Simulation summary

r²SCAN gives a (100)-oriented Pd4Al3Sn surface [P21] (slab: large) an adsorption energy of C by r2SCAN of 4.16 eV, an adsorption energy of CH3 by r2SCAN of 0.79 eV and an adsorption energy of C less that of CH3 by r2SCAN of 3.37 eV.

PBEsol+U+V predicts that Mg8Mo16O31N [P1] (element: Mo) has a mean U by linear response of 4.31 eV, a mean V to the ligands by linear response of 0.84 eV and a d share of the valence-band top by PBEsol+U+V of 63 %.

r²SCAN gives NaCdAlP2 [P2/m] a bulk modulus of 47 GPa.

r²SCAN gives MgHfZr4N6 [C2/m] a density of 7.69 g/cm³, an energy above competing phases of 22 meV/atom, a cohesive energy of 6.81 eV/atom and a states at Fermi level of 0.22 per eV per atom.

r²SCAN gives interstitial He in Sc2Hf5N8 [I4/mmm] a change of the cell's net moment with one He atom added of 0.00 μB.

r²SCAN+rVV10 predicts that a (114)-oriented La2CuN3 surface [Immm] has a work function of 2.54 eV.

r²SCAN predicts that CuZnScS3 [R3m] has a density of 4.02 g/cm³, an energy above competing phases of 13 meV/atom and a cohesive energy of 4.35 eV/atom.

r²SCAN predicts that MnFe2Sn3 [Cmmm] has a net moment of 1.26 μB/atom.

r²SCAN+rVV10 gives OsPt3Sb3As3Te2 [R3] a net moment of 0.00 μB/atom.

HSE predicts that RbCuSe [P63/mmc] has a theoretical least direct gap of 1.23 eV, a theoretical band gap with spin-orbit coupling of 1.18 eV, a density of 4.73 g/cm³ and an energy above competing phases of 41 meV/atom.

r²SCAN+rVV10 predicts that CsTi16Sb18 [Pmm2] (non-spin-polarized) has a volume of 24.6 Å³/atom.

r²SCAN predicts that a (101)-oriented Ga(OH)F2 surface [Pnma] has an ionization energy of 8.97 eV.

r²SCAN predicts that LaB3C3 clathrate has an energy of formation of -0.13 eV/atom.

r²SCAN predicts that LiCa3GdPd11O16 [Cm] has an energy of formation of -1.48 eV/atom.

GGA-PBEsol gives NaCl-type SnSe an energy of formation of -0.43 eV/atom. When SnSe (Pnma) is measured, the formation enthalpy is -83.27 kJ/mol (298 K, Knudsen effusion mass spectrometry).

r²SCAN gives Cu9Al [Pmmn] a volume of 11.8 Å³/atom.

G0W0 with spin-orbit coupling predicts that ZnInSbTe [Pmn21] has a theoretical band gap of 0.95 eV.

r²SCAN+U+rVV10 predicts that a (001)-oriented MoO3 surface [P21/c] has an ionization energy of 8.16 eV. As measured, MoO3 (Pnma) has an ionisation energy of 9.5 eV.

r²SCAN gives GaHf3N2 [P63/mmc] a bulk modulus of 197 GPa.

r²SCAN+D4 predicts that RhMoTe4 [Pmn21] (remark: the magnetic order is undecided) has a net moment of 0.17 μB/atom.

learned potential, on a structure that it relaxed and DFT didn't gives the (0001) surface of Pd2ZrTe4 [P3m1] an adsorption energy of O by a learned potential, on a structure that it relaxed and DFT didn't of 0.27 eV, an adsorption energy of OH by a learned potential, on a structure that it relaxed and DFT didn't of 0.53 eV and an adsorption energy of O less that of OH by a learned potential, on a structure that it relaxed and DFT didn't of -0.26 eV.

r²SCAN gives Y12Ta2WTcO28 [P2] a volume of 13.2 Å³/atom.

r²SCAN predicts that the (10-11) surface of Sc2Co3Al [P63/mmc] has a surface energy of 2.00 J/m2.

r²SCAN predicts that ZnB2O4 [I-42d] has a density of 3.93 g/cm³, an energy above competing phases of 49 meV/atom and a cohesive energy of 5.91 eV/atom. Experimentally, ZnB2O4 (phase not stated) has a density of 4.2 g/cm³ (single crystal).